Simulation summary

When Al1 Cd1 Ga3 Mg1 O8 (space group R3m, No. 160) is calculated with SevenNet-0 (machine-learned potential), the bulk modulus is 162 GPa.
When the half-Heusler ZrCoSb(110) surface (space group F-43m, No. 216) (10.8 Å thick) is calculated with DFT-PBE, the surface energy is 1.70 J/m2.
When the (0001) surface of Re2Cr (space group P-3m1) (6.6 Å film) is calculated with DFT-PBE (remark: doubtful), the density of states within about 0.2 eV of the Fermi level is 0.758 states/eV per atom.
We ran WC on Al1 Ga1 O8 P2 (space group C2, No. 5) (remark: doubtful: it includes the strain energy of another functional's geometry) and found that its energy of mixing from GaPO4 and AlPO4 in the C2221 structure is 0.551 meV/atom.
When ordered W<sub>0.5</sub>Mo<sub>0.5</sub>N (space group P3m1, No. 156) is calculated with DFT-PBEsol, the volume is 11.5 Å³/atom.
When the α-quartz SiO<sub>2</sub>(0001) surface (5.4 Å thick) is calculated with HSE06@PBE, the electron affinity is 4.21 eV. Experimentally, SiO2 (phase not stated) has an electron affinity of 0.9 eV.
We ran DFT-PBEsol on the rock salt CsCl(110) surface (space group Fm-3m, No. 225) (9.7 Å thick) and found that its mean distance to the nearest neighbour is 3.318 Å, its distance between the film's outermost nuclei is 7.140 Å and its shortest distance between two atoms is 3.312 Å.
When Cl substituting for Se (site 1 of 2) in MoSSe (space group P-6m2) (1 in 12) is calculated with DFT (LDA) (remark: doubtful: it includes the strain energy of another functional's geometry), the substitution energy is 0.46 eV.
When the In4 Se3(100) surface (space group Pnnm, No. 58) (12.1 Å thick) is calculated with DFT-PBE (remark: doubtful: it includes the strain energy of another functional's geometry), the surface energy is 0.22 J/m2.
We ran DFT-PBE on a (010) film of In1 N3 Sc1 Y1 (slab thickness of about 7 Å, indexed in the ordered cell, Y atoms nearest the surface replaced with Al) and found that its mean distance to the nearest neighbour is 2.173 Å, its height between the outermost atoms is 4.656 Å and its distance from a replaced site to the nearest atom of the rest of the film is 1.979 Å.
We ran MACE-MPA-0 (machine-learned potential) on a neutral manganese vacancy (V<sub>Mn</sub>) in Ca1 Co1 Mn1 P2 (space group I-4m2, No. 119) (25-site supercell, all Δμ = 0 relative to the elemental phases) and found that its formation energy is 1.22 eV.
When the (100) surface of TiNb (space group Cmmm) (9.8 Å film) is calculated with DFT-PBE, the mean distance to the nearest neighbour is 2.756 Å, the distance between the film's outermost nuclei is 7.906 Å and the shortest distance between two atoms is 2.725 Å.
We ran DFT-PBEsol on half-Heusler ScPtSb (space group F-43m) and found that its lattice constant a is 6.312 Å, its density is 9.557 g/cm³, its mean distance to the nearest neighbour is 2.733 Å and its mean distance from Pt to its 8 nearest neighbours is 2.733 Å. In experiments on it, a = 6.312 Å (powder).
We ran HSEsol on the C2 I1 Y3(11-20) surface (space group P-3m1, No. 164) (5.6 Å thick) and found that its computed smallest direct gap is 0.444 eV.
We ran DFT-PBE on the As1 Cu1 Mn1(100) surface (space group P4/nmm, No. 129) (3.5 Å thick) (remark: not the ground state) and found that its work function is 4.13 eV.
When Cd2PCl (space group P3m1) is calculated with PBE+D3(BJ), the volume is 27.7 Å³/atom.